Calculations on CoRhSiTi (Cmme, No. 67) (1:1 superlattice) with vdW-DF-cx (remark: doubtful: it includes the strain energy of another functional's geometry) yield a formation energy from the elements of -0.79 eV atom⁻¹.

With mBEEF, we obtain for Co₄FeNb (F-43m, No. 216) (remark: doubtful: it includes the strain energy of another functional's geometry) a formation energy from the elements of -0.10 eV atom⁻¹.

With RPA@r2SCAN, we obtain for scheelite-type O₄TaY a formation energy from the elements of -3.52 eV atom⁻¹. When O4TaY (M' monoclinic, P2/c) is measured, the formation enthalpy is -2067 kJ/mol (powder, 298 K, oxide melt solution calorimetry with literature oxide enthalpies).

With r²SCAN, we obtain for CdHgRu4P2 (C2/m) (2 + 2 superlattice) a formation energy from the elements of -0.26 eV atom⁻¹.

With PBEsol+D3(BJ), we obtain for Ag₂Al₂La (I4/mmm, No. 139) (remark: doubtful: it includes the strain energy of another functional's geometry) a formation energy from the elements of -0.31 eV atom⁻¹.

With PET-MAD-S 1.6 (machine-learned potential), we obtain for ScTaIr2Sb2 (Pmn21) a formation energy from the elements of -0.84 eV atom⁻¹.

With MACE-MPA-0 (machine-learned potential), we obtain for BrClH₂O₂Pb₂ (P3m1, No. 156) a formation energy from the elements of -1.25 eV atom⁻¹.

With OFR2, we obtain for Cu₅Sn (R32, No. 155) (remark: doubtful: it includes the strain energy of another functional's geometry) a formation energy from the elements of 0.04 eV atom⁻¹.

With PET-OMat-S (machine-learned potential), we obtain for InScTe₂ (R3m, No. 160) a formation energy from the elements of -0.86 eV atom⁻¹.

Calculations on AuCd₂In₂Rh (P4mm, No. 99) (3:3 superlattice) with HSE06 yield a formation energy from the elements of -0.25 eV atom⁻¹.

Calculations on NbRu2Zn (P4/mmm) with PET-MAD-S 1.6 (machine-learned potential) yield a formation energy from the elements of -0.32 eV atom⁻¹.

With PET-MAD-S 1.6 (machine-learned potential), we obtain for AgAuLi₄Sb₂ (P-4m2, No. 115) (2:2 superlattice) a formation energy from the elements of -0.54 eV atom⁻¹.

With OFR2, we obtain for LaYScGaC (Pmmm) (1 + 1 superlattice) (remark: doubtful: it includes the strain energy of another functional's geometry) a formation energy from the elements of -0.51 eV atom⁻¹.

With PBEsol, we obtain for AgPRb₂ (Cmcm, No. 63) a formation energy from the elements of -0.31 eV atom⁻¹.

With PBEsol, we obtain for Cs₂LaN₄Re (I-4, No. 82) a formation energy from the elements of -0.68 eV atom⁻¹.

Calculations on AgCdCsSe₂ (I-4m2, No. 119) with LDA (remark: doubtful: it includes the strain energy of another functional's geometry) yield a formation energy from the elements of -0.65 eV atom⁻¹.

Calculations on ScSe₂ (P4/nmm, No. 129) with HSE06 (remark: doubtful: it includes the strain energy of another functional's geometry) yield a formation energy from the elements of -1.42 eV atom⁻¹.

Calculations on AlHfNiPd (F-43m, No. 216) with PBEsol yield a formation energy from the elements of -0.72 eV atom⁻¹.

With MS-PBEl, we obtain for Cu₅In₂Ir₅ (P2/m, No. 10) (1:1 superlattice) (remark: doubtful: it includes the strain energy of another functional's geometry) a formation energy from the elements of 0.38 eV atom⁻¹.

With r²SCAN, we obtain for B₂CNiPtY (Cmmm, No. 65) (2:2 superlattice) a formation energy from the elements of -0.65 eV atom⁻¹.

With r²SCAN, we obtain for BaNi₂Si₄SrZn₂ (C222, No. 21) a formation energy from the elements of -0.37 eV atom⁻¹.

Calculations on N₂TiV (R-3m, No. 166) (2:2 superlattice) with RPA@r2SCAN yield a formation energy from the elements of -1.41 eV atom⁻¹.

With MS-B86bl, we obtain for HfSb₂ (P4/nmm, No. 129) a formation energy from the elements of -0.39 eV atom⁻¹.

Calculations on BRe (I4₁/amd, No. 141) with AM05 (remark: doubtful: it includes the strain energy of another functional's geometry) yield a formation energy from the elements of -0.13 eV atom⁻¹.

With SevenNet-0 (machine-learned potential), we obtain for Au₅Cu₅Sn₂ (P2₁, No. 4) (2:2 superlattice) a formation energy from the elements of -0.01 eV atom⁻¹.

Calculations on AuCuGaLaSn (P4/nmm, No. 129) (1:1 superlattice) with PBEsol yield a formation energy from the elements of -0.59 eV atom⁻¹.

Calculations on AlCuV (P4/nmm, No. 129) with optB88-vdW (remark: doubtful: it includes the strain energy of another functional's geometry) yield a formation energy from the elements of -0.19 eV atom⁻¹.

With MACE-MPA-0 (machine-learned potential), we obtain for NTiW₂ (P4/nmm, No. 129) a formation energy from the elements of -0.70 eV atom⁻¹.

Calculations on AlB₂Cu₂ (Cmmm, No. 65) with PBEsol yield a formation energy from the elements of 0.18 eV atom⁻¹.

With OFR2, we obtain for Nb₃Ru (Cmcm, No. 63) (remark: doubtful: it includes the strain energy of another functional's geometry) a formation energy from the elements of -0.21 eV atom⁻¹.

With optPBE-vdW, we obtain for AuAlZn (P4/mmm) (2 + 2 superlattice) a formation energy from the elements of -0.30 eV atom⁻¹.

Calculations on GaLaSeTe (Pm, No. 6) (4:4 superlattice) with MACE-MPA-0 (machine-learned potential) yield a formation energy from the elements of -1.23 eV atom⁻¹.